First-principles data

Calculations on titanium mononitride (-1% uniaxial strain along [001]) with PW91 (remark: without LO-TO splitting) yield a highest-frequency Γ mode without LO–TO splitting of 534 cm⁻¹.
Calculations on CSi₃ in P3 with PET-OMAD-S (machine-learned potential) yield a volume of 15 Å^3/atom.
Calculations on yttrium dialuminide in Fd3̄m with MACE-MPA-0 (machine-learned potential) (remark: without LO-TO splitting) yield a highest-frequency Γ mode without LO–TO splitting of 317 cm⁻¹.
Calculations on Al₃B₃N₄As₂ in P3m1 with PBE+D3(BJ) yield a ΔHf of -0.1 eV per atom.
Calculations on SnGeSiN4 in Pm (+2% biaxial strain in the (001) plane, other dimensions held) with PBE+D3(BJ) yield a theoretical energy band gap of 1.2 eV.
As measured, SiC (P63mc) has a band gap of 3.33 eV (2H, indirect, exciton gap). With HSE06@PBE, we obtain for wurtzite silicon carbide (started as wurtzite) a theoretical energy band gap of 3.2 eV.
Calculations on WMoSe2Te2 in P3m1 (at 1 GPa) with HSE06@PBE yield a theoretical energy band gap of 0.9 eV.
With PET-OMAD-S (machine-learned potential), we obtain for In₂AlPAs₂ in P3m1 a lowest zone-centre optic mode frequency (negative when imaginary) of 43.29 cm⁻¹.
With PET-MAD-S 1.6 (machine-learned potential), we obtain for HfZrSiGeO₈ in I4̄m2 (+2.4% biaxial strain in the (001) plane) a volume of 12 Å^3/atom.
In experiments on Al0.5Ga1.5O3 (alloy, monoclinic beta, C2/m), the band gap is 5.15 eV (film, XPS energy loss onset). With GLLB-SC, we obtain for Ga₃AlO₆ in Cm a theoretical energy band gap of 4.8 eV.
Calculations on CoNiO3 in R-3 with PBEsol yield a volume of 9 Å^3/atom.
Calculations on strontium subnitride in R3̄m with PET-OMAD-S (machine-learned potential) yield a lowest zone-centre optic mode frequency (negative when imaginary) of 104.7 cm⁻¹.
Calculations on Nb₆CN₂ in P3̄1m (P-31m order with 33% unlike pairs) with PBEsol yield a volume of 13 Å^3/atom.
Calculations on Ga₃Al in I4/mmm (at 4 GPa) with PBE yield a volume of 17 Å^3/atom.
With PBE+D3(BJ), we obtain for CuInAsCl in R3m (on the lattice of CuGaAsCl) an average nearest-neighbor distance of 2.497 Å and a mean bond length between the In site and its 4 nearest neighbours of 2.687 Å.
Calculations on an atomically thin sheet of copper tungsten sulfide (+2% uniaxial strain in its plane, at right angles to a shortest lattice vector) with HSE06 yield a theoretical smallest valence-to-conduction band gap at the same k-point of 2.913 eV.